Computed values

According to HSE06 hybrid DFT, CsGeP (space group #156) has a theoretical E_g of 0.7 eV.
According to GGA-PBEsol, Hf3Si (space group I4/mmm) has a phonon-limited basal-plane resistivity at 300 K of 40.68 μΩ-cm, a phonon resistivity ρ_ph parallel to c at T = 300 K of 60.13 μΩ-cm, an electron-phonon interaction constant lambda of 0.653 and an electronic mean free path ℓ at 300 K of 3.051 nm.
In the lab, TaIr3 (Pm-3m) shows a volume of 14.70 Å³/atom (diffraction). At the optB88-vdW level, TaIr3 (space group #194) shows an average volume per atom of 15 Å^3/atom.
Measurements on MnSe2 (Pa-3) find a volume of 22.02 Å³/atom (diffraction). According to r2SCAN+rVV10, manganese diselenide (MnSe2) (space group #194) (remark: not the ground state) has an average volume per atom of 21 Å^3/atom.
According to r2SCAN-L, TaPt6Al (space group P4/mmm) has an average volume per atom of 16 Å^3/atom.
At the HSE12 level, MoSTe (space group F-43m) shows a mean density of states in a window of roughly ±0.4 eV centred on E_F of 0.440 states/eV per atom.
According to HISS, Ti2MoAl3 (space group P2/m) has a mean density of states in a window of roughly ±0.4 eV centred on E_F of 0.448 states/eV per atom.
According to r2SCAN meta-GGA, CaGeIn4O8 (space group #160) has a formation enthalpy of -1.9 eV per atom.
At the r2SCAN meta-GGA level, Pt2CoAl3 (space group #123) (uniaxial strain ε = -1.5% along [110]) shows a ⟨ε_⊥⟩ of 0.552 %.
According to HSE12, PbGa2S2Se2 (space group #66) (remark: without LO-TO splitting) has an ω_max(Γ) of 387 1/cm.
When unstrained GeBi2Te4 (R-3m) is measured, the band gap is 0.18 eV. At the r2SCAN+rVV10 level, GeBi2Te4 (space group #166) (uniaxial strain ε = -1.5% along [0001]) shows a theoretical direct band gap of 0.769 eV.
According to GGA-PBEsol, InGa3P3As (space group #160) has a min. optical phonon freq. at Γ (imag. as negative) of 48.61 1/cm.
At the TPSS level, BeO2 (space group Pa-3) (remark: doubtful: it includes the strain energy of another functional's geometry) shows a formation enthalpy of -1.5 eV per atom.
At the HSE06 hybrid DFT level, Rb5NaSOTe (space group #99) shows an average volume per atom of 42 Å^3/atom.
At the r2SCAN meta-GGA level, Na2PbHgCl6 (space group #146) (uniaxial strain ε = +0.75% along [1-100]) shows an E(ε) − E(0) of 0.091 meV per atom and a uniaxial tensile stress (negative in compression) of 0.146 GPa.
At the DFT-LDA level, Pb2AlTaO6 (space group #225) (-2% (001) biaxial strain) shows an average volume per atom of 11 Å^3/atom.